DFT results

PBE run on KSrCO3F (P-6m2), [0001] axis strained uniaxially by -0.75% finished: energy relative to the unstrained cell = 0.264 meV/atom, uniaxial stress, positive in tension = -0.675 GPa
PET-OMAD-S (machine-learned potential) run on ordered Hg0.75Zn0.25Te (P-4m2), (001) in-plane biaxial strain of -1.2% finished: volume = 33 Å³ per atom
MACE-MPA-0 (machine-learned potential) run on W4Ti3 (I4mm) (remark: without LO-TO splitting) finished: highest zone-center phonon = 234 cm⁻¹
PBE run on HfZr5N6 (P-6m2) finished: density of states within about 0.4 eV of the Fermi level = 0.275 states/eV per atom
PET-OMAD-S (machine-learned potential) run on K2AuBiI6 (Fm-3m) finished: volume = 41 Å³ per atom
PBE run on Nb2SnMoS8, freestanding sheet, +1.6% uniaxial strain along the shortest lattice vector finished: density of states within about 0.2 eV of the Fermi level = 0.415 states/eV per atom, energy relative to the unstrained cell = 1.592 meV/atom, uniaxial stress, positive in tension = 0.972 N/m
WC run on HfNbCN (R3m), at 5 GPa finished: density of states within about 0.2 eV of the Fermi level = 0.328 states/eV per atom, mean Fermi velocity = 6.720 10⁵ m/s
PET-MAD-S 1.6 (machine-learned potential) run on B19 TiPd (Pmma) finished: volume = 15 Å³ per atom; vs lab value: TiPd (Pm-3m): volume 16.08 Å³/atom (diffraction)
vdW-DF-cx run on ordered Mg0.5Cd0.5S0.5Se0.5 (P3m1), (10-10) in-plane biaxial strain of +1.2% finished: volume = 26 Å³ per atom
HSE06@PBE run on BaSrZrSnO6 (F-43m) finished: computed band gap = 6.2 eV
PBE0@PBE run on In3GaTeSe3 (Pm) finished: computed band gap = 1.5 eV
PBE+D3 run on AlB2-type lutetium disilicide, (0001) in-plane biaxial strain of +0.5% finished: volume = 18 Å³ per atom; vs lab value: unstrained LuSi2 (P6/mmm): volume 16.31 Å³/atom (diffraction)
PBE+D3 run on In2GaAlSb4 (Pm) finished: computed band gap = 0.0 eV
HSEsol run on SrBrI, sheet (remark: doubtful) finished: electron affinity = 2.3 eV
revTPSS run on ordered Sc0.25In0.5Ga0.25N (Cm), under 2.5 GPa (remark: doubtful) finished: hole mass (harmonic mean over directions) = 1.225 m_e
PBE run on Hf5MoC4 (P-3m1) finished: density of states within about 0.2 eV of the Fermi level = 0.382 states/eV per atom
PBEsol run on ordered CdS0.25Se0.5Te0.25 (P3m1) finished: volume = 29 Å³ per atom
r²SCAN run on MgCuO2 (P2_1/m) finished: formation energy = -1.8 eV per atom
PBE run on Sr2HfFeO6 (Fm-3m), FM ordering finished: formation energy = -2.6 eV per atom
PBEsol run on Nb3V3S8 (Pm), +2.4% biaxial strain in the (100) plane finished: density of states within about 0.4 eV of the Fermi level = 0.520 states/eV per atom, energy relative to the unstrained cell = 10.96 meV/atom, mean in-plane stress, positive in tension = 4.152 GPa
SevenNet-l3i5 (machine-learned potential) run on In2GeSiO7 (Cm) finished: shear modulus (Hill average) = 50.50 GPa, Young's modulus (Hill average) = 134.4 GPa, Poisson's ratio (Hill average) = 0.331, longitudinal speed of sound in a polycrystal = 6.214 km/s, transverse speed of sound in a polycrystal = 3.124 km/s, elastic Debye temperature = 444.7 K
revPBE run on rock-salt CrN (Fm-3m) (remark: not the ground state) finished: elastic constant C12 = 118.3 GPa, elastic constant C44 = 105.7 GPa, largest spin moment on one atom = 2.266 μB, Poisson's ratio (Hill average) = 0.264, longitudinal speed of sound in a polycrystal = 7.672 km/s, transverse speed of sound in a polycrystal = 4.345 km/s; vs lab value: ordered moment 2.4 μB (for Cr, in the orthorhombic phase below the Néel point, by neutron diffraction); CrN (Fm-3m): Poisson's ratio 0.22 (film)
r²SCAN run on RbLiTaNbO6 (R3), on the lattice of KLiTaNbO6 finished: electron effective mass = 1.51 electron masses
HSE06 run on Pb2BiVO6 (P4/mmm), under 12 GPa (remark: not the ground state) finished: magnetic moment = 0.1 μB per atom
B3PW91 run on tungsten disulphide (P6_3/mmc), [11-20] axis strained uniaxially by -2.4% finished: computed band gap = 1.9 eV; vs lab value: unstrained WS2 (P63/mmc): band gap 1.38 eV
rev-vdW-DF2 run on SnPbSSe (Pm), [010] axis strained uniaxially by -1.5% finished: volume = 27 Å³ per atom
HSE06 run on B1 lead(II) sulfide finished: computed smallest direct gap = 0.976 eV; vs lab value: smallest direct gap 0.41 eV (rocksalt, 300 K)
PBEsol run on Mn2Ni4CdSi (R-3m) finished: formation energy = -0.2 eV per atom
LDA run on Cu2FCl (P4/mmm) finished: volume = 13 Å³ per atom
PBEsol run on Mn2STe (R-3m), -2.4% uniaxial strain along [0001] finished: mean Fermi velocity = 2.411 10⁵ m/s, largest spin moment on one atom = 3.621 μB, energy relative to the unstrained cell = 2.349 meV/atom, uniaxial stress, positive in tension = -1.679 GPa
PET-OMat-S (machine-learned potential) run on GeSiCS, freestanding sheet finished: mean in-plane Young's modulus of the sheet = 80.56 N/m
PBEsol run on Cd3HgTe4 (P3m1), -0.5% biaxial strain in the (0001) plane finished: energy relative to the unstrained cell = 0.503 meV/atom, mean in-plane stress, positive in tension = -0.376 GPa